Au2Pd2SnSb [I4mm]; r2SCAN (remark: without LO-TO splitting); highest optical phonon frequency at Γ: 165 1/cm
AgCuO2 [Pmmm]; PET-OMAD-S (machine-learned potential) (remark: without LO-TO splitting); highest optical phonon frequency at Γ: 536 1/cm
TaNb2Au6 [R-3m], at 2 GPa; PET-MAD-S 1.6 (machine-learned potential) (remark: without LO-TO splitting); highest optical phonon frequency at Γ: 192 1/cm
NiBi2 [C2/m], +2.4% uniaxial strain along [001], other dimensions held; PET-OMat-S (machine-learned potential) (remark: without LO-TO splitting); highest optical phonon frequency at Γ: 199 1/cm
B2 TiCu [Pm-3m], on the lattice of TiRu; SevenNet-0 (machine-learned potential) (remark: without LO-TO splitting); highest optical phonon frequency at Γ: 173 1/cm
Al2BiSbO8 [Immm]; PBEsol (remark: without LO-TO splitting); highest optical phonon frequency at Γ: 741 1/cm
ReRh2 [Cmcm], +1% biaxial strain in the (010) plane; PBEsol (remark: without LO-TO splitting); highest optical phonon frequency at Γ: 250 1/cm
Cs3SeO4F [P-43m]; r2SCAN (remark: doubtful: two programs disagree under PBEsol; without LO-TO splitting); highest optical phonon frequency at Γ: 849 1/cm
ordered CdS0.6Se0.4 [I-4m2], -2% uniaxial strain along [001]; r2SCAN (remark: without LO-TO splitting); highest optical phonon frequency at Γ: 277 1/cm
Cd2AgGaTe4 [I-42m]; PBEsol (remark: without LO-TO splitting); highest optical phonon frequency at Γ: 195 1/cm
Hf2N2Se [P63/mmc], +0.75% biaxial strain in the (0001) plane; HSE06 (remark: without LO-TO splitting); highest optical phonon frequency at Γ: 665 1/cm
MgZrRu4 [F-43m]; PBEsol (remark: without LO-TO splitting); highest optical phonon frequency at Γ: 322 1/cm
TiCu2Al [F-43m], on the lattice of TiCu2Ga; HSE06 (remark: without LO-TO splitting); highest optical phonon frequency at Γ: 352 1/cm
Rb2Ba2BiSb [P-4m2], on the lattice of K2Ba2BiSb; PBEsol (remark: without LO-TO splitting); highest optical phonon frequency at Γ: 114 1/cm
ordered Ga0.6Al0.4As [R3m]; r2SCAN (remark: without LO-TO splitting); highest optical phonon frequency at Γ: 385 1/cm
MgAg2SnS4 [P-42m]; SevenNet-l3i5 (machine-learned potential) (remark: without LO-TO splitting); highest optical phonon frequency at Γ: 313 1/cm
CdY2Ag [P4/mmm], -1.2% biaxial strain in the (001) plane; PBEsol (remark: doubtful: differences from other cells or methods may come from unequal k-meshes, smearings or other settings; without LO-TO splitting); highest optical phonon frequency at Γ: 143 1/cm
Ca2AgAs [Fm-3m]; PBEsol+D3 (remark: without LO-TO splitting); highest optical phonon frequency at Γ: 188 1/cm
LiMnSb [P4/nmm]; MACE-MPA-0 (machine-learned potential) (remark: not the ground state; without LO-TO splitting); highest optical phonon frequency at Γ: 289 1/cm
OsOBr2 [Immm]; vdW-DF-cx (remark: without LO-TO splitting); highest optical phonon frequency at Γ: 870 1/cm
Cu2Co2PtNi [P4/mmm]; r2SCAN (remark: without LO-TO splitting); highest optical phonon frequency at Γ: 273 1/cm
ordered In0.2Al0.8As0.2Sb0.8 [R3m]; CHGNet 0.3.0 (machine-learned potential) (remark: without LO-TO splitting); highest optical phonon frequency at Γ: 260 1/cm
BaMgZrSe4 [P4/nbm], +1.6% biaxial strain in the (001) plane; r2SCAN (remark: without LO-TO splitting); highest optical phonon frequency at Γ: 338 1/cm
tetragonal scheelite BiVO4 [I41/a], +1% biaxial strain in the (001) plane; r2SCAN (remark: without LO-TO splitting); highest optical phonon frequency at Γ: 818 1/cm; vs measured: unstrained BiVO4 (monoclinic scheelite (clinobisvanite), C2/c): highest zone-centre phonon 826 cm⁻¹ (powder, Raman spectroscopy)